| crystal | space group | system | experiment | method | remark | result |
|---|---|---|---|---|---|---|
| ordered InP0.5As0.5 | R3m | - | - | GFN1-xTB (tight binding) | - | Hill shear modulus 19.53 GPa; polycrystalline Young's modulus (Hill) 52.88 GPa; single-crystal elastic constant C11 90.48 GPa; single-crystal elastic constant C12 47.48 GPa; single-crystal elastic constant C13 42.39 GPa; single-crystal elastic constant C33 95.66 GPa |
| Sn2FeNbO6 | Pmm2 | - | - | rev-vdW-DF2 | - | average volume per atom 13.8 Å3/atom |
| BMgNaO3 | C2/c | +1% strain along [100], no Poisson relaxation | - | GLLB-SC | doubtful | harmonic average of the effective mass of holes over crystal directions 1.885 mₑ |
| SnGe | C2/m | +0.75% biaxial strain in the (001) plane | - | PET-OMAD-S (machine-learned potential) | - | average volume per atom 22.7 Å3/atom |
| ordered CuGa0.5Al1.5 | Pmmm | - | - | GGA-PBE | - | a-axis length 2.911 Å; length of lattice vector b 4.120 Å; c lattice constant 8.258 Å; density 4.657 g cm⁻³; average distance from each atom to its closest neighbor 2.523 Å |
| Cu2RuTa | P4/mmm | - | - | PET-OMat-S (machine-learned potential) | - | single-crystal elastic constant C44 102.0 GPa; ν_VRH 0.347; polycrystalline longitudinal elastic wave velocity vl 4.894 km/s; speed of sound (shear waves, polycrystal) 2.367 km/s; Debye temperature from elastic constants 329.5 K |
| CdSSeZn | P3m1 | - | - | PET-OMat-S+D3(BJ) (machine-learned potential) | - | lowest ω_opt(Γ) (< 0 if imaginary) 44.25 1/cm |
| In5Sn | R32 | - | - | GGA-PBE | - | density 6.928 g cm⁻³; average distance from each atom to its closest neighbor 3.373 Å; a-axis length 5.891 Å; c lattice constant 16.58 Å; avg. NN distance at the In site (12 neighbors) 3.395 Å |
| zinc-blende AsGa | F-43m | - | volume 22.59 Å³/atom (diffraction) | revPBE | - | average volume per atom 24.5 Å3/atom |
| ordered Zn0.5Hg0.5S | P-4m2 | in the unit cell of CdHgS2 | - | GW (G₀W₀@PBE) | - | calculated bandgap 0.77 eV |
| AlGa2O6Sc | Cm | - | - | GGA-PBE | - | calculated minimum direct band gap 2.954 eV |
| HfSnSe2Te2 | P3m1 | - | - | r2SCAN+rVV10 | - | density 6.807 g cm⁻³; average distance from each atom to its closest neighbor 2.773 Å; a-axis length 3.914 Å; c lattice constant 13.06 Å; avg. NN distance at the Sn site (6 neighbors) 2.820 Å |
| AlGa5P6 | P3m1 | - | - | HSE | - | calculated bandgap 2.19 eV |
| TaNbV2O10 | P4 | - | - | GGA-PBE | doubtful: it includes the strain energy of another functional's geometry | formation energy from the elements -2.56 eV per atom |
| GeO6SiSn | P2 | - | - | GGA-PBE | - | average volume per atom 17.7 Å3/atom |
| fluorite-type Al2Cu | Fm-3m | - | - | LDA | - | DOS near EF (about ±0.2 eV) 0.273 states/eV per atom; average Fermi velocity 11.68 10⁵ m/s; energy relative to the C2/m phase -140.0 meV/atom |
| Al3C6Zr4 | P63/mmc | - | - | GGA-PBE | doubtful: it includes the strain energy of another functional's geometry | formation energy from the elements -0.66 eV per atom |
| Ti4CN3 | C2/m | - | - | GFN1-xTB (tight binding) | - | Hill shear modulus 111.5 GPa; polycrystalline Young's modulus (Hill) 289.8 GPa |
| luzonite-type In0.75Ga0.25As | P-43m | +3% (001) biaxial strain | - | GGA-PBE | - | average volume per atom 29.1 Å3/atom |
| MgNiO4Pd2 | C2/m | - | - | GGA-PBEsol | - | DOS near EF (about ±0.2 eV) 0.333 states/eV per atom; maximum site-projected spin moment 0.000 μB |
| O6Pb2SnTi | Pmm2 | +2.4% (001) biaxial strain | - | SevenNet-0 (machine-learned potential) | - | elastic strain energy 9.325 meV/atom; avg. in-plane stress (+ = tension) 4.686 GPa |
| H2MgO5Te | C2/c | - | - | GGA-PBE | - | calculated bandgap 2.65 eV |
| BiF8Ta | Cmmm | - | - | PET-MAD-S 1.6+D3(BJ) (machine-learned potential) | - | lowest ω_opt(Γ) (< 0 if imaginary) -174.2 1/cm |
| CdF12K4Mn3 | Cmmm | - | - | PBE+U | - | net spin moment 0.25 μB per atom |